DFT results

We ran PBEsol+DMFT on baddeleyite-type TiO2 in P21/c (+3% biaxial strain in the (001) plane, other dimensions held) and found that its long-time d-shell moment in the paramagnet (maximum over sites) is 0.025 μB and its maximum instantaneous local moment of a d shell is 1.161 μB. We ran PET-OMat-S (machine-learned potential) on NbFe5 in F-43m (at 6 GPa) and found that its atomic volume is 11.8 Å3/atom. When rhombohedral Sc₃GaAlN₅ in R3m (ε_[0001] = -1.5%, uniaxial) is calculated with PBEsol, the atomic volume is 12.8 Å3/atom. When ScAgMo2O8 in I-4m2 (at 7.5 GPa) is calculated with HSE06, the calculated bandgap energy is 2.20 eV. We ran r2SCAN on tetragonal CdHgS₂ in P4̄m2 (periodic 2/2 multilayer) and found that its calculated bandgap energy is 0.58 eV. When monoclinic V₄Se₃S₅ in Cm is calculated with r2SCAN+D3(BJ)-ATM, the density of states N(E) averaged over approximately EF ± 0.4 eV is 0.480 states/eV per atom, the spin polarization P close to the Fermi level is 67.33 %, the maximum local spin moment is 1.204 μB and the mixing energy relative to VSe₂ and VS₂ in the R3̄m structure is -4.415 meV atom⁻¹. We ran PBEsol on tetragonal Pt₈Co₂ZnHg in I4/mmm and found that its calculated bandgap energy is 0.00 eV. We ran LAK on cubic Sr₂TlTaO₆ in Fm3̄m (remark: doubtful) and found that its harmonic mean of the directional hole effective masses is 0.634 mₑ. When rhombohedral Al₅N₂PAs₂ in R3m is calculated with r2SCAN, the enthalpy of formation is -0.63 eV atom⁻¹. We ran PET-OMat-S (machine-learned potential) on D022 TaAl₃ (biaxially strained by -1% in the (100) plane) and found that its atomic volume is 15.8 Å3/atom. In experiments on unstrained TaAl3 (I4/mmm), the volume is 15.75 Å³/atom (293 K, diffraction). We ran LDA on tetragonal Li₂MgGeTe₄ in I4̄ (biaxially strained by +2% in the (001) plane) and found that its energy difference ΔE with respect to the unstrained lattice is 1.622 meV atom⁻¹ and its mean in-plane stress (negative in compression) is 0.415 GPa. We ran PBEsol on rhombohedral TiSi₃C₄ in R3m and found that its atomic volume is 10.9 Å3/atom. When tetragonal CdAgPO₄ in I4̄ is calculated with PBEsol (remark: without LO-TO splitting), the highest optical phonon frequency at Γ is 981 cm^-1. We ran r2SCAN+rVV10 on CdCN2 in R-3m (-0.75% uniaxial strain along [11-20]) and found that its atomic volume is 13.0 Å3/atom. As measured, unstrained CdCN2 (R-3m) has a volume of 13.10 Å³/atom (diffraction). We ran PET-OMat-S (machine-learned potential) on Ti3C2As in P63/mmc and found that its atomic volume is 12.3 Å3/atom. When hexagonal Zr₂MoB₆ in P6/mmm is calculated with SevenNet-0 (machine-learned potential), the atomic volume is 9.8 Å3/atom. We ran SCAN+rVV10 on orthorhombic Al₃In₂NAs₄ in Imm2 and found that its mixing energy relative to In₅NAs₄ and Al₅NAs₄ in the Imm2 structure is 58.48 meV atom⁻¹. We ran PBEsol on triclinic Tl₂SeSO₅ in P1 and found that its electron effective mass m* is 1.40 mₑ. We ran HSE06 on orthorhombic Fe₃CuNi₂Ge₂ in Fmmm (remark: doubtful) and found that its frequency of the lowest Γ-point optical mode (negative values denote imaginary frequencies) is 64.91 cm^-1. We ran PET-OMat-S (machine-learned potential) on Ti2NbMo3N6 in R3 and found that its bulk elastic modulus is 306 GPa. We ran PBEsol on cubic Mg₄HfSnO₈ in F4̄3m and found that its VRH Poisson's ratio is 0.308, its polycrystalline longitudinal elastic wave velocity vl is 6.616 km s⁻¹, its aggregate shear-wave velocity VS is 3.485 km s⁻¹ and its θD from elastic constants is 516.5 K. We ran HSE06 on MgCdO2 in R-3m (+2.4% biaxial strain in the (0001) plane, other dimensions held) and found that its calculated bandgap energy is 2.63 eV. We ran GFN1-xTB (tight binding) on cubic BeTe in F4̄3m (biaxially strained by +1.2% in the (110) plane) and found that its energy difference ΔE with respect to the unstrained lattice is 3.779 meV atom⁻¹ and its mean in-plane stress (negative in compression) is 2.329 GPa. We ran HSE06 on monoclinic Fe₆Co₄NiPd in C2/m (remark: doubtful: it relaxed to a cell whose proportions differ from the given one's by over 8%) and found that its magnetization M is 2.45 μB per atom.